Simulation summary

Formula, Symmetry, System, Method, Remark, Result, measured
Cr5Si3, I4/mcm, -, optB86b-vdW, -, spin magnetic moment μS on the chromium atom 0.00 μ_B; spin magnetic moment μS on the silicon atom 0.00 μ_B, -
calcite-type NiCO₃, -, -, BLYP, in its own antiferromagnetic order, total magnetic moment per atom 0.00 μ_B/atom, -
Mn₃Ta₂O₈, No. 88, on the r2SCAN+U structure, PBE0, -, calculated smallest valence-to-conduction band separation at the same k-point 4.64 eV, -
sillenite-type Bi₁₂TiO₂₀, -, -, vdW-DF3-opt2, -, C33 124 GPa; C44 25.4 GPa; C66 25.4 GPa, "C44 = 25 GPa (295 K, piezoelectric resonance)"
Cs₂SnP₂Se₆, No. 14, -, "r2SCAN+rVV10, corrected for spin-orbit coupling", -, calculated electronic band gap 2.20 eV, band gap = 2.06 eV (monoclinic)
Cs₂AgInCl₆ double perovskite, No. 225, on the r2SCAN+rVV10 structure, HLE17, -, calculated electronic band gap 2.13 eV, -
D022 VNi3, I4/mmm, -, revTPSS, -, a-axis lattice constant 3.478 Å; lattice constant c 7.102 Å, "a = 3.522, c = 7.184 Å (diffraction)"
FeB-type HfSi, -, -, DFT-r2SCAN, -, volume per atom 16.9 A^3/atom, volume = 16.97 Å³/atom (diffraction)
cubic ZrW₂O₈, No. 198, -, r2SCAN0, -, volume per atom 17.5 A^3/atom, volume = 17.44 Å³/atom (diffraction)
zinc-blende AlP, No. 216, -, r2SCAN+D4, -, frequency of the highest optical mode at Γ with LO–TO splitting 505 cm-1; longitudinal-optical (LO) phonon frequency at the Brillouin zone center 505 cm-1, zone-centre LO phonon = 15 THz (cubic)
Ni₂Si, No. 62, -, DFT-r2SCAN, -, C33 366 GPa; C44 64.6 GPa; C66 80.4 GPa, -
wurtzite GaN, -, -, vdW-DF2, without LO-TO splitting, highest-frequency Γ mode without LO–TO splitting 617 cm-1, "highest zone-centre phonon = 692 cm⁻¹ (300 K, inelastic x-ray scattering)"
CsCl-type TlI, No. 221, -, vdW-DF-cx, -, a-axis lattice constant 4.155 Å, a = 4.18 Å (CsCl type)
Na₃VB₆O₁₃, No. 19, -, revPBE+D3, -, volume per atom 10.7 A^3/atom, "volume = 10.77 Å³/atom (273 K, diffraction)"
farringtonite (Mg₃(PO₄)₂), -, -, vdW-DF3-opt2, -, E_f -2.77 eV atom⁻¹, formation enthalpy = -3780.7 kJ/mol (298 K)
NaCl-type BaS, -, -, r2SCAN+D4, -, E_f -2.44 eV atom⁻¹, "formation enthalpy = -443.5 kJ/mol (NaCl type, 298 K)"
YFe₃, No. 166, -, BEEF-vdW, -, a-axis lattice constant 5.165 Å; lattice constant c 24.488 Å, "a = 5.133, c = 24.6 Å (PuNi3 type)"
PdPb₂, No. 140, -, rVV10, -, E_f -0.18 eV atom⁻¹, -
MnPSe3, R-3, -, r2SCAN0, -, a-axis lattice constant 6.406 Å; lattice constant c 21.100 Å, "a = 6.394, c = 20.019 Å (100 K)"
Ga₂SnGeS₆, No. 43, on the r2SCAN+rVV10 structure, B3LYP, -, calculated smallest valence-to-conduction band separation at the same k-point 2.53 eV, -
VAu₂, No. 63, -, DFT (LDA), -, spin magnetic moment μS on the vanadium atom 0.73 μ_B, -
Mn3Al2Si3O12, Ia-3d, -, rev-vdW-DF2, -, C33 284 GPa; C44 81.2 GPa; C66 81.2 GPa, "C44 = 95 GPa (295 K, Brillouin scattering)"
La3Se4, I-43d, -, DFT-HSE06, -, TD 208 K, "Debye temperature = 201 K (calorimetric, low-temperature heat capacity)"
sursassite (Mn₂Al₃Si₃O₁₁(OH)₃), -, -, vdW-DF3-opt2, in its own antiferromagnetic order, total magnetic moment per atom 0.00 μ_B/atom, -